Simulation summary

Task: estimate the DFT-PBEsol result for monoclinic SnSi3O8 (space group C2, no. 5) (under 6 GPa).
Answer: lattice constant a 6.552 Å, cell length b 6.475 Å, c-axis lattice parameter 6.777 Å, crystallographic density Dx 3.823 g cm⁻³, average nearest-neighbor distance 1.652 Å and shortest Si–neighbor distance in the first coordination shell 1.614 Å

Task: estimate the DFT-r2SCAN result for orthorhombic GeSi2O6 (space group C222, no. 21).
Answer: lattice constant a 5.118 Å, cell length b 9.016 Å, c-axis lattice parameter 5.650 Å, crystallographic density Dx 2.864 g cm⁻³ and average nearest-neighbor distance 1.622 Å

Task: estimate the DFT-PBEsol result for tetragonal barium strontium hafnium oxide (BaSrHf2O6) (space group P4/mmm, no. 123) (under uniaxial strain of -1.2% in the [110] direction).
Answer: lattice constant a 5.801 Å, c-axis lattice parameter 4.142 Å, crystallographic density Dx 8.077 g cm⁻³, average nearest-neighbor distance 2.201 Å, shortest Sr–neighbor distance in the first coordination shell 2.738 Å and distance from Sr to its farthest first-shell neighbor 3.068 Å

Task: estimate the DFT-PBE result for tetragonal Fe-Pt-In compound FePt2In (space group P4/mmm, no. 123).
Answer: lattice constant a 4.043 Å and c-axis lattice parameter 3.914 Å

Task: estimate the DFT-PBE result for trigonal GaAl2PAs2 (space group P3m1, no. 156) (under uniaxial strain of -1.5% in the [0001] direction).
Answer: lattice constant a 4.012 Å, c-axis lattice parameter 9.660 Å, crystallographic density Dx 3.755 g cm⁻³, average nearest-neighbor distance 2.424 Å, shortest As–neighbor distance in the first coordination shell 2.456 Å and distance from As to its farthest first-shell neighbor 2.463 Å

Q: What does DFT-PBE give for monoclinic manganese iron aluminum antimonide (MnFeAlSb) (space group P21, no. 4) (under uniaxial strain of +1.5% in the [001] direction)?
A: The lattice constant a is 4.852 Å, the cell length b is 4.927 Å, the c-axis lattice parameter is 4.986 Å, the crystallographic density Dx is 7.232 g cm⁻³, the average nearest-neighbor distance is 2.513 Å and the shortest Al–neighbor distance in the first coordination shell is 2.467 Å.

Q: What does DFT-PBE give for Cu6SeS5 (space group P3m1) (at 4.5 GPa)?
A: The lattice constant a is 3.767 Å, the c-axis lattice parameter is 16.41 Å, the crystallographic density Dx is 5.109 g cm⁻³, the average nearest-neighbor distance is 2.212 Å, the shortest Cu–neighbor distance in the first coordination shell is 2.186 Å and the distance from Cu to its farthest first-shell neighbor is 2.352 Å.

Task: estimate the DFT-PBEsol result for orthorhombic GeSiO4 (space group Cmmm, no. 65).
Answer: lattice constant a 6.064 Å, cell length b 6.130 Å, c-axis lattice parameter 2.782 Å, crystallographic density Dx 5.290 g cm⁻³, average nearest-neighbor distance 1.808 Å and shortest O–neighbor distance in the first coordination shell 1.797 Å

Q: What does DFT-PBEsol give for orthorhombic barium titanium tin oxide (Ba3Ti2SnO9) (space group Pmm2, no. 25) (under uniaxial strain of +1.5% in the [010] direction)?
A: The lattice constant a is 4.007 Å, the cell length b is 12.19 Å, the c-axis lattice parameter is 4.064 Å, the crystallographic density Dx is 6.445 g cm⁻³, the average nearest-neighbor distance is 2.118 Å and the shortest Sn–neighbor distance in the first coordination shell is 2.003 Å.

Task: estimate the DFT-r2SCAN result for tetragonal LuPb2AsO6 (space group P4/mmm, no. 123) (under 10 GPa).
Answer: lattice constant a 4.075 Å, c-axis lattice parameter 7.671 Å, crystallographic density Dx 9.910 g cm⁻³, average nearest-neighbor distance 2.078 Å, shortest O–neighbor distance in the first coordination shell 1.690 Å and distance from O to its farthest first-shell neighbor 2.038 Å

Q: What does PBE+D3(BJ) give for 3R-MoS2 (space group R3m) (at 2 GPa)?
A: The lattice constant a is 3.136 Å, the c-axis lattice parameter is 17.51 Å, the crystallographic density Dx is 5.344 g cm⁻³, the average nearest-neighbor distance is 2.392 Å, the shortest Mo–neighbor distance in the first coordination shell is 2.391 Å and the distance from Mo to its farthest first-shell neighbor is 2.393 Å.
Experimentally, MoS2 (3R, R3m) at ambient pressure has a density of 5.0098 g/cm³ (single crystal). Experimentally, MoS2 (molybdenite-3R, R3m) at ambient pressure has a = 3.16, c = 18.45 Å.

Q: What does DFT-PBEsol give for orthorhombic tridymite (SiO2) (space group C2221, no. 20) (under biaxial strain of +1% in the (001) plane)?
A: The lattice constant a is 5.051 Å, the cell length b is 8.964 Å, the c-axis lattice parameter is 8.325 Å, the crystallographic density Dx is 2.117 g cm⁻³, the average nearest-neighbor distance is 1.615 Å and the shortest O–neighbor distance in the first coordination shell is 1.610 Å.
In experiments on SiO2 (C2221), a = 5.034, b = 8.755, c = 8.212 Å (diffraction, on the paper's own axes). In experiments on unstrained SiO2 (α-tridymite, C2221), the density is 2.26 g/cm³ (natural mineral).

Q: What does DFT-PBEsol give for tetragonal ScCu2PS2 (space group I4/mmm, no. 139)?
A: The lattice constant a is 3.668 Å, the c-axis lattice parameter is 15.82 Å, the crystallographic density Dx is 4.169 g cm⁻³, the average nearest-neighbor distance is 2.389 Å, the shortest S–neighbor distance in the first coordination shell is 2.290 Å and the distance from S to its farthest first-shell neighbor is 2.583 Å.

Q: What does DFT-PBE give for tetragonal copper oxide (CuO) (space group P42/mmc, no. 131) (under biaxial strain of -0.75% in the (001) plane)?
A: The lattice constant a is 2.930 Å, the c-axis lattice parameter is 5.188 Å, the crystallographic density Dx is 5.930 g cm⁻³, the average nearest-neighbor distance is 1.957 Å, the shortest Cu–neighbor distance in the first coordination shell is 1.957 Å and the distance from Cu to its farthest first-shell neighbor is 1.957 Å.
Measurements on unstrained CuO (monoclinic, C2/c) find a density of 6.4 g/cm³ (298 K).

Task: estimate the DFT-PBEsol result for orthorhombic niobium vanadium silicide (NbV2Si6) (space group C222, no. 21).
Answer: lattice constant a 4.649 Å, cell length b 7.984 Å, c-axis lattice parameter 6.413 Å, crystallographic density Dx 5.069 g cm⁻³, average nearest-neighbor distance 2.493 Å and shortest V–neighbor distance in the first coordination shell 2.492 Å

Task: estimate the DFT-PBEsol result for cubic platinum silicide (PtSi) (space group F-43m, no. 216) (under 12 GPa).
Answer: lattice constant a 5.239 Å, crystallographic density Dx 10.31 g cm⁻³ and average nearest-neighbor distance 2.269 Å
Experiment gives PtSi (orthorhombic, Pnma) at ambient pressure a density of 12.4 g/cm³ (298 K).

Q: What does PBE+U give for orthorhombic barium lutetium manganese oxide (Ba2LuMn4O8) (space group Cmmm, no. 65)?
A: The lattice constant a is 4.080 Å, the cell length b is 27.64 Å and the c-axis lattice parameter is 3.926 Å.

Q: What does DFT-PBEsol give for CaCdSn2 (space group Amm2)?
A: The lattice constant a is 4.331 Å, the cell length b is 4.557 Å, the c-axis lattice parameter is 11.06 Å, the crystallographic density Dx is 5.933 g cm⁻³ and the average nearest-neighbor distance is 3.013 Å.

Q: What does PBE+U give for triclinic Rb2Fe2P2O9 (space group P-1, no. 2)?
A: The lattice constant a is 5.222 Å, the cell length b is 6.915 Å and the c-axis lattice parameter is 8.289 Å.

Task: estimate the r2SCAN+D3(BJ) result for monoclinic Mo2SSe2Te (space group P21/m, no. 11) (under biaxial strain of +2.4% in the (001) plane).
Answer: lattice constant a 5.876 Å, cell length b 3.406 Å, c-axis lattice parameter 13.32 Å, crystallographic density Dx 6.353 g cm⁻³, average nearest-neighbor distance 2.508 Å and shortest Te–neighbor distance in the first coordination shell 2.724 Å

Q: What does DFT-PBE give for rhombohedral lanthanum bismuth iron oxide (LaBiFe2O6) (space group R3, no. 146) (under biaxial strain of +1% in the (0001) plane)?
A: The lattice constant a is 5.674 Å, the c-axis lattice parameter is 13.68 Å, the crystallographic density Dx is 7.258 g cm⁻³, the average nearest-neighbor distance is 2.055 Å, the shortest Fe–neighbor distance in the first coordination shell is 1.946 Å and the distance from Fe to its farthest first-shell neighbor is 2.168 Å.

Q: What does DFT-PBEsol give for monoclinic PbCdSe2O6 (space group Pm, no. 6)?
A: The lattice constant a is 4.296 Å, the cell length b is 5.519 Å, the c-axis lattice parameter is 6.468 Å, the crystallographic density Dx is 6.577 g cm⁻³, the average nearest-neighbor distance is 1.878 Å and the β (conventional cell) is 109.2 degrees.

Q: What does DFT-PBEsol give for rhombohedral NbBGe2 (space group R3m, no. 160) (under 10 GPa)?
A: The lattice constant a is 3.118 Å, the c-axis lattice parameter is 20.01 Å, the crystallographic density Dx is 7.361 g cm⁻³, the average nearest-neighbor distance is 2.326 Å, the shortest B–neighbor distance in the first coordination shell is 2.176 Å and the distance from B to its farthest first-shell neighbor is 2.247 Å.

Task: estimate the DFT-PBEsol result for orthorhombic Mn-Fe-Pt-Ni compound MnFePtNi5 (space group Immm, no. 71) (under uniaxial strain of +1% in the [001] direction).
Answer: lattice constant a 5.047 Å, cell length b 5.047 Å, c-axis lattice parameter 7.211 Å, crystallographic density Dx 10.84 g cm⁻³, average nearest-neighbor distance 2.523 Å and shortest Ni–neighbor distance in the first coordination shell 2.523 Å